First-principles data

formula & space group & system & functional & remark & volume [Å³/atom] & measured \\
\hline
Ga5Te6 & C2/m & - & hybrid DFT (HSE06) & - & 26.1 & - \\
monoclinic TiV₂NbO₈ & P2/m, No. 10 & at p = 7.5 GPa & DFT (LDA) & - & 9.8 & - \\
orthorhombic Ni₄InSn₂Sb & Pmm2, No. 25 & - & hybrid DFT (HSE06) & - & 16.1 & - \\
tetragonal Co₂FeB₂ & P4/mbm, No. 127 & - & LAK & doubtful: it relaxed to a cell whose proportions differ from the given one's by over 8% & 8.9 & - \\
rhombohedral Cd₂Al₂O₅ & R3m, No. 160 & - & MACE-MPA-0 (machine-learned potential) & - & 12.1 & - \\
Cs2SeS2 & Cmc21 & - & DFT (r2SCAN) & - & 35.8 & - \\
La8P3NS3 & R-3m & +1% biaxial strain in the (10-10) plane & PET-OMat-S (machine-learned potential) & - & 27.6 & - \\
MnFe8Pt3 & P2/m & - & HISS & not the ground state; doubtful: the cell isn't fully relaxed & 14.3 & - \\
Ta2MoGe2Si4 & C2 & at 6 GPa & PET-OMat-S (machine-learned potential) & - & 14.4 & - \\
CSe2 & P42/mnm & - & r2SCAN+D3(BJ) & - & 30.7 & - \\
trigonal TaMoCN & P3m1, No. 156 & (0001) biaxial strain, ε = -0.5% & DFT (PBEsol) & - & 10.4 & - \\
FeCo3Pt2Ni2 & P-4m2 & at 4 GPa & MACE-MPA-0 (machine-learned potential) & - & 12.3 & - \\
rhombohedral Al₅NP₂As₂ & R3m, No. 160 & - & DFT (LDA) & - & 18.8 & - \\
CaAuBi & P63mc & -1.5% biaxial strain in the (0001) plane & DFT (PBEsol) & - & 25.0 & unstrained CaAuBi (F-43m): volume = 26.80 Å³/atom (diffraction) \\
Ag4WO5 & I4/m & - & DFT (r2SCAN) & - & 13.8 & - \\
Cu3AsSe4 & I-42m & - & MACE-MPA-0 (machine-learned potential) & - & 22.2 & - \\
monoclinic Y₃Sc₃C₂ & C2/m, No. 12 & ordering with C2/m symmetry, 61% of pairs unlike & SevenNet-l3i5 (machine-learned potential) & - & 22.2 & - \\
Ir4CuZnGa2 & P4/mmm & - & rMS-RPBEl & - & 13.4 & - \\
orthorhombic HfSi₂O₆ & C222, No. 21 & at p = 10 GPa & DFT (r2SCAN) & - & 15.2 & - \\
rhombohedral SnBiSe₃ & R-3, No. 148 & (0001) biaxial strain, ε = -0.8% & HSE06+D3 & - & 29.6 & - \\
rhombohedral Na₂CrO₄ & R-3, No. 148 & (0001) biaxial strain, ε = +0.5% & DFT (LDA) & - & 14.1 & unstrained Na2CrO4 (Cmcm): volume = 13.84 Å³/atom (diffraction) \\
Mg2NiCu & Fm-3m & - & MACE-MPA-0 (machine-learned potential) & - & 15.0 & - \\
tetragonal NiIrCu₆ & P4/mmm, No. 123 & (001) biaxial strain, ε = -1% & SOGGA & - & 11.5 & - \\
orthorhombic WRu₄Co₃ & Cmm2, No. 35 & at p = 1.5 GPa & CHGNet 0.3.0 (machine-learned potential) & - & 13.0 & - \\
TaNbZn4Tl2 & P4/mmm & -0.5% biaxial strain in the (110) plane & PET-OMat-S (machine-learned potential) & - & 17.5 & - \\
rhombohedral SrMgPt₄Sn₂ & R-3m, No. 166 & +1% strain applied along the [0001] axis & PET-OMAD-S (machine-learned potential) & - & 19.9 & - \\
tetragonal Ti₂Co₃Ni₂Al₃ & P4mm, No. 99 & +1.5% strain applied along the [100] axis & CHGNet 0.3.0 (machine-learned potential) & - & 12.4 & - \\
monoclinic La₂ScInO₆ & P2₁/c, No. 14 & at p = 9 GPa & PET-OMAD-S (machine-learned potential) & - & 13.0 & - \\
hexagonal Na₃Ba₃As₂Bi & P-62m, No. 189 & at p = 3 GPa & DFT (r2SCAN) & - & 29.6 & - \\
trigonal Cr₃NbHf₂N₆ & P3m1, No. 156 & at p = 7.5 GPa & DFT (PBEsol) & - & 9.6 & - \\
TeI4 & I41/amd & - & PET-MAD-S 1.6+D3(BJ) (machine-learned potential) & - & 41.9 & - \\
Cd2Sn2AsSb3 & C2 & -0.75% biaxial strain in the (100) plane & DFT (r2SCAN) & - & 33.1 & - \\